Computed values

In experiments on InN (F-43m), the highest zone-centre phonon is 457 cm⁻¹ (film, Raman scattering). InN (space group F-43m) was studied in PBE (remark: without LO-TO splitting), where its ω<sub>max</sub>(Γ) equals 435 cm^-1. alpha-Cr was studied in RPBE, where its density of states within about 0.2 eV of the Fermi energy equals 0.719 states/eV per atom and its avg. Fermi velocity v<sub>F</sub> equals 5.163 10⁵ m/s. Within PBEsol, Al3As2Sb (space group P3m1) is found to have a C13 of 34.50 GPa, a C33 of 126.9 GPa, a C44 of 30.39 GPa, a Poisson's ratio (Voigt–Reuss–Hill average) of 0.271, a hardness (Vickers, empirical estimate) of 5.256 GPa and a longitudinal wave speed c<sub>L</sub> in a polycrystal of 5.322 km s⁻¹. Within PBE, ZrS<sub>2</sub> (space group Fm-3m) is found to have a mean atomic volume of 20.4 Å^3/atom. Within r2SCAN, NaCuSc2Te4 (space group P4/mmm) is found to have a lowest optical phonon frequency at Γ (imaginary shown as negative) of -63.06 cm^-1. Within PBE, La<sub>2</sub>O<sub>2</sub>Te (space group I4/mmm) (remark: without LO-TO splitting) is found to have an ω<sub>max</sub>(Γ) of 405 cm^-1. Within MACE-MPA-0+D3(BJ) (machine-learned potential), GaAlN<sub>2</sub> (space group P3m1) ((0001) in-plane biaxial strain of +1.2%) is found to have an energy relative to the unstrained structure of 4.155 meV atom⁻¹ and a mean in-plane normal stress in the tension-positive convention of 4.973 GPa. Within PBEsol, Fe<sub>3</sub>PtNi<sub>8</sub> (space group Pmmm) is found to have a density of states within about 0.4 eV of the Fermi energy of 0.890 states/eV per atom, a spin polarisation in the vicinity of the Fermi level of -54.95 % and a max. atomic spin moment m<sub>s</sub> of 2.873 Bohr magnetons. Within PBE, rock-salt ScSb (space group Fm-3m) (remark: without LO-TO splitting) is found to have an ω<sub>max</sub>(Γ) of 207 cm^-1. FeCoNi2 (space group Pmmm) (-3% biaxial strain in the (001) plane, other dimensions held) was studied in PBEsol, where its avg. NN distance r<sub>NN</sub> equals 2.367 Å, its min. Ni–1NN distance equals 2.367 Å and its distance from nickel to the furthest atom in its first coordination sphere equals 2.481 Å. A two-dimensional (2D) nanosheet of CdPbO<sub>2</sub> (-1% equibiaxial in-plane strain) was studied in MS2 (remark: doubtful), where its ionisation energy equals 4.02 eV. Within PBEsol, a two-dimensional (2D) nanosheet of CuBr is found to have an average in-plane Young's modulus of the sheet of 26.42 N/m.